First-principles data

HSE06 run on Yb9Sn3O2 [P-3m1] finished: calculated bandgap energy = 0.00 eV
HSE06 run on HgHS [P21/c, No. 14] finished: calculated bandgap energy = 2.22 eV
r²SCAN+rVV10 run on BaAs2P [C2/m, No. 12] finished: calculated bandgap energy = 0.61 eV
r2SCAN run on dicalcium nitride hydride [Fd-3m, No. 227] finished: calculated bandgap energy = 1.92 eV
HSE06 run on Na3Si3N5 [P-1, No. 2] finished: calculated bandgap energy = 4.32 eV
evGW0 run on BaZnOTe [R3m] finished: calculated bandgap energy = 3.45 eV
HSE06 run on magnesium zinc oxide MgZnO2 [Pmc21, No. 26] finished: calculated bandgap energy = 3.86 eV [observed: MgZnO2 (alloy, P63mc): band gap 4.5 eV (film)]
HSE06 run on magnesium mercury telluride Mg2HgTe3 [Imm2, No. 44] finished: calculated bandgap energy = 2.04 eV
HSE06 run on Cu2ZnSiTe2Se2 [C2, No. 5] finished: calculated bandgap energy = 1.47 eV
HSE06 run on calcium aluminum fluoride Ca2AlF7 [Pnma, No. 62] finished: calculated bandgap energy = 9.60 eV
HSE06 run on lutetium titanium tantalum oxide LuTiTaO6 [P21/c, No. 14] finished: calculated bandgap energy = 5.27 eV
r²SCAN+U run on indium vanadium oxide In2V2O7 [C2/m, No. 12] finished: calculated bandgap energy = 0.56 eV
DD-r²SCANH with spin-orbit coupling run on fluorite cadmium(II) fluoride finished: calculated bandgap energy = 7.81 eV [observed: band gap 8.0 eV (approximate value)]
HSE06 run on calcium copper nitride CaCuN [P42/mmc, No. 131] finished: calculated bandgap energy = 1.38 eV
GW (G0W0 from r²SCAN) run on strontium gallium oxide SrGa4O7 [C2/c, No. 15], start: r²SCAN finished: calculated bandgap energy = 5.28 eV
HSE06 run on α-samarium sesquisulfide (remark: 4f levels left out) finished: calculated bandgap energy = 1.51 eV [observed: band gap 1.71 eV (orthorhombic)]